Calculated properties

[PET-OMat-S (machine-learned potential)] Sr₃SnZr₂O₉ in Cmmm, at 12 GPa: volume = 13.4 Å³ per atom
[PBEsol] InHF2 in P4/mmm: volume = 16.3 Å³ per atom
[PBE] akimotoite (MgSiO₃) in R3̄ (remark: doubtful: it includes the strain energy of another functional's geometry): E − E(Imm2) = -141.3 meV atom⁻¹
[PBEsol] TiRuNiIr in P4mm: formation energy per atom = -0.19 eV/atom
[PBEsol] W₂Mo₅ in C2/m: lattice constant a = 9.422 Å, unit-cell edge length b = 4.435 Å, cell length c = 5.205 Å, density = 13.01 g/cm3, average nearest-neighbor distance = 2.715 Å, conventional unit cell angle β = 95.69 °
[PBEsol] ScGa₂AlN₄ in P4̄2m, -1% equibiaxial strain in (001): hole effective mass (harmonic mean over directions) = 1.562 m₀, strain energy Es = 1.612 meV atom⁻¹, avg. in-plane stress (+ = tension) = -2.126 GPa
[r²SCAN+rVV10] ZrO₂ in P4₂/nmc (remark: doubtful: it includes the strain energy of another functional's geometry): total energy relative to the CaF₂-type structure = -24.62 meV atom⁻¹
[PET-MAD-S 1.6 (machine-learned potential)] Pb₃Se₂Te in Immm: volume = 31.5 Å³ per atom
[PBEsol] Sc₃InN₄ in I4/mmm: hole effective mass (harmonic mean over directions) = 0.496 m₀
[PBEsol] Hf2ZrTi2S10, sheet, +1% uniaxial strain in its plane, at right angles to a shortest lattice vector: lateral strain ε_lat (in-plane) = -0.201 %
[r2SCAN] 15R-ZnS in R3m: volume = 19.6 Å³ per atom [experiment: volume 19.85 Å³/atom (15-layer polytype, diffraction)]
[PBEsol] MnSnSe₃ in R3, ferromagnetic (0001) planes stacked antiferromagnetically (remark: doubtful: it includes the strain energy of another functional's geometry): energy referenced to the solution from a ferromagnetic initial guess = 55.90 meV per Mn atom
[MACE-MPA-0 (machine-learned potential)] Bi₂ScTiO₆ in I4/m: volume = 12.8 Å³ per atom
[PBEsol] K₄SnO₄ in P1̄, -1% equibiaxial strain in (001) (remark: doubtful): hole effective mass (harmonic mean over directions) = 4.149 m₀
[MACE-MPA-0 (machine-learned potential)] Ir2NiAgAl8 in C222: volume = 15.7 Å³ per atom
[LDA] orthorhombic FeS₂, +1% equibiaxial strain in (001): lowest zone-center optical phonon frequency (negative if imaginary) = 210.6 1/cm